Computed values

According to MS1, Sc3IrZn2 in I4/mmm (I4/mmm order with 56% unlike pairs) (remark: doubtful: it includes the strain energy of another functional's geometry) has an energy of formation of -0.63 eV per atom.
At the DFT (r2SCAN) level, LaY$_{2}$Co$_{4}$Sn$_{2}$ in No. 12 shows a density of states within about 0.2 eV of the Fermi level of 0.652 states/eV per atom, a spin polarisation near the Fermi level of -51.38 % and a largest spin moment on one atom of 1.470 μB.
According to hybrid DFT (HSE06), D1a WNi$_{4}$ has an energy of formation of 0.06 eV per atom.
At the PET-MAD-S 1.6 (machine-learned potential) level, UCoGa$_{5}$ in No. 123 (+1.5% equibiaxial strain in (001)) shows an energy relative to the unstrained cell of 4.367 meV/atom and a mean in-plane stress, positive in tension of 2.721 GPa.
At the DFT-PBEsol level, Mn$_{4}$Co$_{3}$Ni in No. 38 shows a density of 9.325 g/cm³, a mean distance to the nearest neighbour of 2.342 Å, a lattice constant a of 3.843 Å, a lattice constant b of 2.393 Å, a lattice constant c of 17.63 Å and a mean distance from the Mn site to its first shell of neighbours of 2.459 Å.
According to hybrid DFT (HSE06), Co2Pd2Ni in I4mm has a net moment of 1.10 μB per atom.
At the PBEsol+U level, Zn$_{2}$Hg$_{2}$SSe$_{3}$ in No. 156 (+2.4% equibiaxial strain in (0001)) shows a volume of 25.0 Å³ per atom.
According to DFT (r2SCAN), Fe$_{3}$Se$_{3}$S in No. 166 has a bulk modulus of 51 GPa.
At the PBEsol+DMFT level, TiS in No. 187 shows a calculated band gap of 0.00 eV.
According to r2SCAN+D3(BJ), Pt$_{3}$NiS$_{8}$ in No. 166 (+0.8% equibiaxial strain in (10-10)) has a volume of 19.3 Å³ per atom.
According to rSCAN, Al$_{3}$BNP$_{3}$ in No. 8 has a hole mass (harmonic mean over directions) of 0.362 m_e.
At the PBEsol+DMFT level, Mo$_{2}$Ga$_{2}$C in No. 194 (under uniaxial strain of -0.8% in the [0001] direction) shows a calculated band gap of 0.00 eV. As measured, unstrained Mo2Ga2C (P63/mmc) has a band gap of 0 eV (metallic, no gap).
At the SCAN level, FeRhNi$_{4}$ in No. 38 shows a net moment of 1.13 μB per atom.
According to SevenNet-l3i5 (machine-learned potential), MoPtB$_{2}$ in No. 62 has a lowest optical phonon at the zone centre (negative if imaginary) of 65.57 cm⁻¹.
According to r2SCAN+SOC, Fe$_{6}$O in No. 162 has a density of states within about 0.2 eV of the Fermi level of 0.694 states/eV per atom, a largest spin moment on one atom of 2.928 μB and a largest orbital moment on one atom, in size of 0.064 μB.
According to optB88-vdW, Mo$_{2}$VTe$_{6}$ in No. 12 (remark: doubtful: it includes the strain energy of another functional's geometry) has an energy of formation of -0.20 eV per atom.
According to SevenNet-l3i5+D3(BJ) (machine-learned potential), ScO$_{2}$ in No. 12 (-1.2% equibiaxial strain in (001)) has a volume of 10.5 Å³ per atom.
At the DFT (r2SCAN) level, Cs$_{3}$FeO$_{4}$ in No. 139 shows a net moment of 0.62 μB per atom.
According to MACE-MPA-0 (machine-learned potential), Ru$_{3}$CuCo$_{3}$ in No. 160 has a bulk modulus of 228 GPa.
At the MACE-MPA-0 (machine-learned potential) level, InNi$_{8}$CuSn$_{2}$ in No. 156 shows an elastic constant C11 of 241.1 GPa, an elastic constant C12 of 125.8 GPa, an elastic constant C13 of 92.75 GPa, an elastic constant C33 of 273.1 GPa and an elastic constant C44 of 23.75 GPa.
According to DFT (r2SCAN), Mo3S4 in R-3 (+3% shear strain between [11-20] and [0001]) has a mean distance to the nearest neighbour of 2.419 Å, a shortest distance from S to its first shell of neighbours of 2.406 Å and a longest distance from S to its first shell of neighbours of 2.458 Å.
At the PBEsol+DMFT level, FeCo$_{2}$Ni$_{9}$ in No. 123 (8 GPa) shows a largest lasting moment of a d shell in the paramagnet of 2.408 μB and a largest instantaneous moment of a d shell of 2.666 μB.
At the DFT-PBEsol level, SrCa$_{3}$Co$_{2}$Ag$_{2}$N$_{2}$ in No. 69 (remark: doubtful) shows a density of states within about 0.2 eV of the Fermi level of 0.484 states/eV per atom.
According to r2SCAN50, InGa$_{7}$Te$_{3}$Se$_{5}$ in No. 156 (+1.5% equibiaxial strain in (0001)) has a calculated band gap of 2.98 eV.
According to DFT-PBEsol, Cr3Si-type Mo$_{3}$Al (under biaxial strain of +2.25% in the (111) plane, other dimensions fixed) has an energy relative to the unstrained cell of 23.83 meV/atom and a mean in-plane stress, positive in tension of 11.10 GPa.
According to r2SCANh, SrO$_{2}$ in No. 139 (under uniaxial strain of +2% in the [100] direction) has a calculated band gap of 4.20 eV.
According to TM, Pt$_{2}$Al$_{3}$ in No. 164 has a volume of 15.8 Å³ per atom.
According to LDA+U, CaCuO$_{2}$ in No. 65 has a density of states within about 0.2 eV of the Fermi level of 0.249 states/eV per atom.
According to N12, CaLaNi2Si4 in Amm2 has a volume of 16.6 Å³ per atom.
At the WC level, a 2D sheet of BiOI shows a mean electron mass of 0.18 electron masses.
At the DFT-PBEsol level, CoPd$_{3}$ in No. 59 (up-down-up-down spin configuration) shows a mean distance to the nearest neighbour of 2.656 Å.
At the SevenNet-0 (machine-learned potential) level, Mn7Ru in I4/mmm shows an energy of formation of -0.01 eV per atom.